DFT results

Crystal	Space group	System	Method	Remark	Result	experiment
Cd2SnSiAs4	I-4	(100) surface, 6.0 Å film	DFT-PBEsol	-	theoretical energy band gap 0.86 eV	-
LaAuGa₂Al₄	P4/mmm, No. 123	Hg substituting for Ga, 1 of 8 replaced	MACE-MPA-0 (machine-learned potential)	-	substitutional energy 0.44 eV	-
Ga5Al2P3Sb4	Cm	-	DFT-HSE06	-	theoretical energy of the lowest unoccupied state relative to the highest occupied state 0.194 eV; theoretical largest gap near E_F 0.209 eV	-
Cu₂SnS₃	Cmc2₁, No. 36	(110) slab, slab thickness = 11.4 Å	DFT-PBEsol	-	CBM depth below vacuum 4.80 eV	-
Ca2NbPt3Ge4	C222	-	DFT-r2SCAN	-	a-axis lattice constant 5.901 Å; cell length b 5.905 Å; lattice parameter c 10.99 Å	-
chalcopyrite AgGaS₂	-	Cr substituting for Ag, 1 of 8 replaced	DFT (LDA)	-	net μ_spin per cell 4.926 Bohr magnetons; highest spin moment of any atom 4.104 Bohr magnetons	-
Ag₂CrO₂	P3̄m1, No. 164	(101̄0) slab, slab thickness = 7.6 Å	DFT-HSE06	-	theoretical energy band gap 0.00 eV	-
AgAlTe₂	P2₁/c, No. 14	-	PET-OMat-S (machine-learned potential)	-	volume per atom 30.9 Å³/atom	AgAlTe2 (I-42d): volume = 29.31 Å³/atom (diffraction)
BaRh₂GaAs	I4mm, No. 107	(100) slab, slab thickness = 4.2 Å	SevenNet-0 (machine-learned potential)	-	surface energy γ 0.97 J m⁻²	-
Ba₆Au₃Sb₂As	Immm, No. 71	-	PBE0-1/3	-	aggregate shear-wave velocity V_S 1.729 km/s; Debye temperature from elastic wave velocities 176.2 K	-
Ca₂AuGe₂	C2/m, No. 12	(010) slab, slab thickness = 4.4 Å	DFT-r2SCAN	-	theoretical energy band gap 0.00 eV	-
Li₂AlBS₄	I4̄, No. 82	Si substituting for B, 1 of 8 replaced	r2SCAN+D3(BJ)	doubtful: the moment doesn't fit the electron count, so bands are partly filled on this k-mesh	net μ_spin per cell 0.750 Bohr magnetons; highest spin moment of any atom 0.170 Bohr magnetons	-